First-principles data

Task: estimate the r2SCAN+rVV10 result for Sc$_{3}$AuGa$_{3}$Ge$_{2}$ (P$\bar{6}$2m) (same cell size and shape as Sc$_{3}$NiGa$_{3}$Ge$_{2}$).
Answer: electronic DOS in a window of about ±0.2 eV centered on the Fermi energy 0.506 states/eV per atom

Task: estimate the SCAN+rVV10 result for In$_{2}$Al$_{3}$N$_{3}$P$_{2}$ (R3m).
Answer: electronic DOS in a window of about ±0.2 eV centered on the Fermi energy 0.072 states/eV per atom

Task: estimate the GGA-PBEsol result for Co$_{5}$Ir (P4/mmm).
Answer: electronic DOS in a window of about ±0.2 eV centered on the Fermi energy 1.302 states/eV per atom, spin polarization near the Fermi level -39.59 % and highest spin moment of any atom 1.660 μ_B

Task: estimate the HSE06+D3(BJ) result for SnMo$_{2}$S$_{3}$Se$_{3}$ (P3m1).
Answer: electronic DOS in a window of about ±0.2 eV centered on the Fermi energy 0.084 states/eV per atom

Task: estimate the OFR2 result for Al$_{5}$N$_{3}$PSb (R3m) (same cell size and shape as Al$_{5}$N$_{3}$PAs).
Answer: electronic DOS in a window of about ±0.2 eV centered on the Fermi energy 0.170 states/eV per atom

Task: estimate the HSE result for La$_{3}$O (P6$_{3}$22) (same cell size and shape as Y$_{3}$O).
Answer: electronic DOS in a window of about ±0.2 eV centered on the Fermi energy 0.873 states/eV per atom

Task: estimate the r²SCAN result for PbHgSe$_{2}$ (R$\bar{3}$m).
Answer: electronic DOS in a window of about ±0.2 eV centered on the Fermi energy 0.139 states/eV per atom and relative energy vs. the P3m1 polymorph 51.98 meV per atom

Task: estimate the HSE result for Ta4Pt5Pd (P4/mmm) (+4.5% uniaxial strain along [100]).
Answer: electronic DOS in a window of about ±0.2 eV centered on the Fermi energy 0.566 states/eV per atom and uniaxial stress σ (positive in tension) 11.89 GPa

Task: estimate the rev-vdW-DF2 result for TiNbSe$_{2}$Te$_{2}$ (P3m1) (same cell size and shape as HfNbSe$_{2}$Te$_{2}$).
Answer: electronic DOS in a window of about ±0.2 eV centered on the Fermi energy 0.642 states/eV per atom

Task: estimate the optPBE-vdW result for Co2PdPt2 (C2/m) (on the lattice of Co2PdNi2).
Answer: electronic DOS in a window of about ±0.2 eV centered on the Fermi energy 1.037 states/eV per atom, spin polarization near the Fermi level -25.04 % and highest spin moment of any atom 1.609 μ_B

Q: What does LDA give for AlB2-type CrB$_{2}$?
A: The electronic DOS in a window of about ±0.2 eV centered on the Fermi energy is 0.825 states/eV per atom, the mean Fermi speed is 2.994 10⁵ m/s, the VRH shear modulus G is 183.4 GPa, the E$_{Hill}$ is 462.8 GPa, the C$_{11}$ is 634.2 GPa and the C$_{12}$ is 214.4 GPa.
In experiments on it, the shear modulus is 175 GPa (single crystal, 300 K, rectangular parallelepiped resonance), the Young's modulus is 540 GPa, the C11 is 583.7 GPa (single crystal, 300 K, rectangular parallelepiped resonance) and the C12 is 117.3 GPa (single crystal, 300 K, rectangular parallelepiped resonance).

Task: estimate the PBEsol+SOC result for Zr$_{2}$Co$_{3}$NiSi$_{4}$ (P$\bar{4}$m2).
Answer: electronic DOS in a window of about ±0.2 eV centered on the Fermi energy 0.666 states/eV per atom, highest spin moment of any atom 0.375 μ_B and maximum magnitude of the site-projected orbital moment 0.021 μ_B